DFT results

HSE06 hybrid DFT run on Mn₆Al₂GaSi₃ in Immm, no. 71 (remark: doubtful: it relaxed to a cell whose proportions differ from the given one's by over 8%) finished: computed band gap = 0.00 eV
r2SCAN meta-GGA run on Zn₂AgInTe₄ in I4̄2m, no. 121 finished: computed band gap = 1.04 eV
evGW0@r2SCAN run on AsF₄ in P1, no. 1, at 6 GPa finished: computed band gap = 8.42 eV
DD-RSH-CAM run on MgZnTe2 in P-4m2 finished: computed band gap = 2.76 eV
HSE06 hybrid DFT run on CsTlCu₂Br₃Cl in P1, no. 1 (remark: doubtful: it relaxed to a cell whose proportions differ from the given one's by over 8%) finished: computed band gap = 4.08 eV
optB88-vdW run on MgCdZnS₃ in R3m, no. 160, -1% uniaxial strain along [11-20] finished: computed band gap = 1.63 eV
DD-r2SCANH run on LaH2I in P-3m1 finished: computed band gap = 3.67 eV
M06-2X run on Rb₂RuO₂Cl₄ in I4/mmm, no. 139 finished: computed band gap = 6.09 eV
HISS run on AgPbSeF in P4/nmm, no. 129, -1% biaxial strain in the (001) plane finished: computed band gap = 2.27 eV
HSE06 hybrid DFT run on SnPtS₂Se₂ in P6̄m2, no. 187 finished: computed band gap = 0.00 eV
HISS run on AuZn₄ in I4/mmm, no. 139 finished: computed band gap = 0.00 eV
HSE06 hybrid DFT run on K2NiF4-type Sr₂TiO₄ finished: computed band gap = 3.51 eV [experiment: band gap 3.52 eV (powder, 295 K, diffuse reflectance)]
HSE06 hybrid DFT run on Si2Se3 in R-3m, on the lattice of Ge2Se3 finished: computed band gap = 0.00 eV
M05-2X run on MgCdSSe in P3m1, no. 156, +3% biaxial strain in the (0001) plane, other dimensions held finished: computed band gap = 4.39 eV
HSE03 run on Ir₂ZnAl in P4/mmm, no. 123 finished: computed band gap = 0.00 eV
HSE06 hybrid DFT run on VPd₂Au in P4/mmm, no. 123 finished: computed band gap = 0.00 eV
WC run on BaMnWO₆ in P312, no. 149, +2% uniaxial strain along [11-20], other dimensions held finished: computed band gap = 1.55 eV
r2SCAN meta-GGA run on K₂NaIrH₆ in Fm3̄m, no. 225 finished: computed band gap = 2.92 eV
HSE06 hybrid DFT run on shcherbinaite (V₂O₅), +1% biaxial strain in the (001) plane finished: computed band gap = 3.27 eV [experiment: unstrained V2O5 (Pmmn): band gap 2.3 eV]
EV93 run on Ba3ZnO4 in R-3c finished: computed band gap = 2.59 eV
MS2 run on SrZrGe₂O₇ in C2, no. 5 finished: computed band gap = 4.34 eV
HSE12 run on RbScGeBr6 in P312 finished: computed band gap = 4.24 eV
HISS run on Pt₂CoAl₃ in P4/mmm, no. 123, +0.75% uniaxial strain along [110] finished: computed band gap = 0.00 eV
r2SCAN meta-GGA run on Sr6S5 in C2/m, on the lattice of Ca6S5 finished: computed band gap = 0.00 eV
r2SCAN+SOC run on CaIn₂SnO₆ in R3, no. 146, at 3 GPa finished: computed band gap = 2.51 eV
HSE06+D3(BJ) run on LuFClI in R3m, no. 160, on the lattice of LaFClI finished: computed band gap = 4.38 eV
HSE06 hybrid DFT run on CaTi₂Ir₂ in I4/mmm, no. 139 finished: computed band gap = 0.00 eV
rMGGAC run on AlBN₂ in R3m, no. 160, +1.6% uniaxial strain along [0001] finished: computed band gap = 3.93 eV
evGW@r2SCAN run on Mg3CdS4 in Cmmm finished: computed band gap = 3.37 eV
N12-SX run on NbSi in Cmcm finished: computed band gap = 0.00 eV
HSE06 hybrid DFT run on Sr₃CaO₄ in Pm3̄m, no. 221, +1% uniaxial strain along [001], other dimensions held finished: computed band gap = 4.82 eV
HSEsol run on YLiAu4 in R3m finished: computed band gap = 0.00 eV